At the mBJ level, hexagonal SrHOCl (P63mc) (+0.75% (11-20) biaxial strain) (remark: doubtful) shows a reciprocal of the direction-averaged inverse hole effective mass of 8.751 m_e.
At the PBEsol level, triclinic Fe9O10 (P-1) (remark: not the ground state) shows an atomic volume of 9.8 Å3/atom.
According to PBEsol, tetragonal AlSnCo2Ir2Hf2 (P-4m2) has a density of 13.67 g cm⁻³, a mean distance to the closest neighbouring atom of 2.688 Å, an a of 4.412 Å, a unit-cell parameter c of 6.270 Å and a mean Sn-site bond distance (CN = 8) of 2.743 Å.
At the GFN1-xTB (tight binding) level, anti-CdI2-type Ti2O (P-3m1) shows a theoretical band-gap energy of 0.00 eV.
According to PET-OMat-S (machine-learned potential), monoclinic MgSr3Ba4Si4 (Pm) has an enthalpy of formation of -0.33 eV per atom.
According to r2SCAN, cubic SnCoAu2 (F-43m) (remark: doubtful) has a lowest optical-branch frequency at the BZ center (negative for an imaginary mode) of 88.71 cm⁻¹.
According to GW (G₀W₀@r2SCAN), monoclinic SrGe3Te4 (Pm) (with the lattice vectors of BaGe3Te4) has a theoretical band-gap energy of 0.96 eV.
At the r2SCAN level, monoclinic Ga2ZnAg2S5 (Cm) (-1.5% (001) biaxial strain) shows an electron effective mass m* of 0.18 m_e.
At the SevenNet-0 (machine-learned potential) level, monoclinic TiScNa2Se4 (P2/m) shows a bulk modulus B of 46 GPa.
At the B3LYP level, orthorhombic AcLaBa2O4Cl2 (Amm2) shows a theoretical minimum direct band gap of 4.826 eV and a median of the energy distribution of optical transitions of 10.24 eV.
According to MACE-MPA-0 (machine-learned potential), rhombohedral Cu4BeS5 (R3m) (-0.5% (11-20) biaxial strain) has an atomic volume of 17.2 Å3/atom.
At the r2SCAN level, orthorhombic Al4AgIrSc2 (Amm2) (-1.5% (010) biaxial strain) shows a longest Sc–neighbour distance in the first coordination sphere of 3.275 Å and an out-of-plane strain normal to (010) of 1.204 %.
At the HSE06 level, monoclinic SnCuYS3 (P21/m) (+3% (001) biaxial strain) shows an atomic volume of 22.9 Å3/atom.
According to HSE06, rhombohedral Al2Ti5C3 (R-3m) has an electronic DOS in a window of about ±0.2 eV centered on the Fermi energy of 0.225 states/eV per atom.
At the MEAM (force field) level, D022 VPt3 (I4/mmm) (-2.4% biaxial strain in the (001) plane) shows an atomic volume of 14.2 Å3/atom. In experiments on unstrained VPt3 (I4/mmm), the volume is 14.36 Å³/atom (diffraction).
According to TM, 4Hb-TaSe2 (P63/mmc) (-2.4% biaxial strain in the (10-10) plane) has an electronic DOS in a window of about ±0.4 eV centered on the Fermi energy of 0.537 states/eV per atom.